How well do first-principles methods describe Nb2Te4O13 (P-1)?

Volume. Calculations give 14.71 Å³/atom with r²SCAN. Experiment gives 14.45 Å³/atom (diffraction).